Simulation summary

PBEsol+D4 predicts that Au2BiCl [R3m, no. 160] (remark: doubtful: it relaxed to a cell whose proportions differ from the given one's by over 8%) has a mean atomic volume of 23.9 Å³/atom.
SevenNet-l3i5 (machine-learned potential) gives CuPt-ordered Ga0.5Al0.5As (-2.25% [0001] uniaxial strain) a mean atomic volume of 23.5 Å³/atom.
PET-OMat-S (machine-learned potential) predicts that CuAg3Cl4 [P-43m, no. 215] has a mean atomic volume of 25.4 Å³/atom.
DFT (PBEsol) gives NiRu [R-3m, no. 166] a mean atomic volume of 12.0 Å³/atom.
r²SCAN+D3(BJ) gives Be2BiI [P3m1, no. 156] a mean atomic volume of 26.9 Å³/atom.
Experimentally, Na3N (Pm-3m) has a volume of 26.37 Å³/atom (293 K, diffraction). SevenNet-0 (machine-learned potential) predicts that Na3N [P6/mmm, no. 191] has a mean atomic volume of 20.7 Å³/atom.
Experimentally, Al (Fm-3m) has a volume of 16.60 Å³/atom (diffraction). DFT (PBE) gives face-centered cubic Al a mean atomic volume of 16.5 Å³/atom.
DFT (PBEsol) gives RuPt2NiSi4 [Pm] a mean atomic volume of 13.8 Å³/atom.
DFT (PBEsol) gives Ti3VO6 [R3] a mean atomic volume of 10.1 Å³/atom.
Experiment gives unstrained K2O (Fm-3m) a volume of 22.22 Å³/atom (diffraction). DFT (PBEsol) predicts that antifluorite K2O [Fm-3m] (+0.8% uniaxial strain along [111]) has a mean atomic volume of 21.4 Å³/atom.
GFN1-xTB (tight binding) gives ordered Ge0.75Si0.25 [P3m1, no. 156] a mean atomic volume of 23.7 Å³/atom.
GFN1-xTB (tight binding) predicts that ordered Ga0.75Al0.25P0.5As0.5 [Amm2, no. 38] (+2.4% [010] uniaxial strain) has a mean atomic volume of 22.9 Å³/atom.
PET-OMAD-S (machine-learned potential) gives GeSi2O6 [C2, no. 5] (-2% [001] uniaxial strain) a mean atomic volume of 13.0 Å³/atom.
PBE+D3(BJ) predicts that LiBH8O7 [P-1, no. 2] has a mean atomic volume of 7.6 Å³/atom.
revTPSS predicts that CsCl-type IrAl (under 2 GPa) has a mean atomic volume of 13.3 Å³/atom.
PBE+D3 predicts that InGaAlSb3 [P3m1, no. 156] has a mean atomic volume of 31.4 Å³/atom.